Simulation summary

With GFN1-xTB (tight binding), we obtain for Mo6PbS8 Chevrel phase (+2.4% equibiaxial strain in (0001)) a volume per atom of 20.6 Å3/atom. Experiment gives unstrained Mo6PbS8 (R-3) a volume of 18.63 Å³/atom (diffraction).

With MEAM (force field), we obtain for L11 CoPt (R-3m) a volume per atom of 13.6 Å3/atom. When CoPt (P4/mmm) is measured, the volume is 13.34 Å³/atom (diffraction).

Calculations on Ag2SrZn2 (I4/mmm, no. 139) with GGA-PBEsol yield a volume per atom of 21.0 Å3/atom.

With PET-OMat-S (machine-learned potential), we obtain for C3N3Nb4V2 (P3m1, no. 156) a volume per atom of 10.5 Å3/atom.

Calculations on trigonal GeSb4Te7 with DFT-LDA yield a volume per atom of 30.4 Å3/atom.

Calculations on HfNi2PtSi4 (Pm, no. 6) with PET-OMat-S (machine-learned potential) yield a volume per atom of 14.7 Å3/atom.

With GFN1-xTB (tight binding), we obtain for NbS3Se5W3 (Cm, no. 8) a volume per atom of 17.8 Å3/atom.

Calculations on ordered Hf0.5Ti0.5N (P-6m2, no. 187) with SevenNet-0 (machine-learned potential) yield a volume per atom of 10.7 Å3/atom.

With PET-MAD-S 1.6+D3(BJ) (machine-learned potential), we obtain for M'-O4TaY a volume per atom of 12.1 Å3/atom. Experiment gives it a volume of 12.21 Å³/atom (diffraction).

With Tersoff (force field), we obtain for ordered Ge0.75Si0.25 (Pmn2_1, no. 31) (under uniaxial strain of -0.75% in the [001] direction) a volume per atom of 21.8 Å3/atom.

With rev-vdW-DF2, we obtain for HfSSe3Ti (P3m1, no. 156) (at 3 GPa) a volume per atom of 20.9 Å3/atom.

Calculations on L12 Cu3Au (Pm-3m) with EAM (force field) yield a volume per atom of 13.2 Å3/atom. When Cu3Au (Pm-3m) is measured, the volume is 13.08 Å³/atom (diffraction).